* As3Be4Tl (P4/mmm, tetragonal): DFT (r2SCAN) average volume per atom 17 A^3/atom
* Ca3NP (Pm-3m, cubic): hybrid DFT (HSE06) assured hole Fermi surface complexity factor (HSE06) 1.7, assured hole DOS mass mdh calculated with the HSE06 hybrid functional 0.64 m_0, minimum direct CB1–CB2 splitting near the CBM (HSE06, up to 5 eV) 0 eV, HSE06 mean effective mass m* of the heavier charge carrier 0.45 m_0
* Ac2CoAlO6 (Fm-3m): r2SCAN+U ρ 9.17 g/cm3, ΔE vs. competing phases 7 meV atom⁻¹
* xenotime-type LuO4P, gap: HSE06, wavelength: 589, thickness: 500: an independent-particle absorption spectrum (r2SCAN, shifted to HSE06's gap) Abbe number (νd) 75.4
* NaPdSb (Cmcm): DFT-PBEsol ρel-ph (T = 300 K, lowest-resistivity direction) 78.27 μΩ·cm, maximum-to-minimum directional resistivity ratio 5.57, Ziman resistivity ρe-ph at T = 77 K 34.48 μΩ·cm, temperature coefficient of the phonon-limited resistivity at 300 K 0.34 % per K, Drude scattering time τ at 300 K 13.9 fs, PBEsol plasma energy 1.53 eV
* ThB12 (Fm-3m): r2SCAN, from the Fermi surface directionally averaged Drude plasma energy 5.89 eV
* In3AsSe3 (P3m1): r2SCAN+rVV10 average volume per atom 28 A^3/atom
* K3S4Sb (R3c, rhombohedral): DFT (r2SCAN) average volume per atom 29 A^3/atom; vs expt.: K3S4Sb (Cmc21): volume = 29.12 Å³/atom (diffraction)
* GdO8P2Y (I-4m2, tetragonal): DFT (r2SCAN) ρ 4.95 g/cm3, ΔE vs. competing phases 2 meV atom⁻¹, E_coh 6.41 eV per atom
* Al3Co2Na5O10 (C2/m, monoclinic): hybrid DFT (HSE06) calculated band-gap energy 4.8 eV
* Ru3Ta4V (P4/mmm, tetragonal): r2SCAN+rVV10 formation energy from the elements -0.4 eV per atom
* AuGa4 (I4/mmm, tetragonal): DFT (r2SCAN) formation energy from the elements -0.1 eV per atom
* Cl6MgSe (R-3, rhombohedral): r2SCAN+rVV10 calculated direct band gap 2.86 eV
* Cd2Sb2Sr (P-3m1, trigonal): r2SCAN+rVV10 ρ 6.11 g/cm3, ΔE vs. competing phases -60 meV atom⁻¹, E_coh 2.68 eV per atom
* Bi4CaTi3 (Fmmm, orthorhombic): DFT (r2SCAN) net transport spin polarization along the majority-spin direction 0.0 %, ħω_p (minimum over directions) 0.56 eV, highest Drude plasma frequency along any direction 2.96 eV, ρλ product 34.5 10⁻¹⁶ Ω m², best-axis resistivity scaling figure of merit ρ0 × λ 23.3 10⁻¹⁶ Ω m², highest ρλ among the transport axes 589.7 10⁻¹⁶ Ω m²
* MoHg5Se2 (P-3m1): r2SCAN+rVV10 total magnetic moment per atom 0.0 Bohr magnetons per atom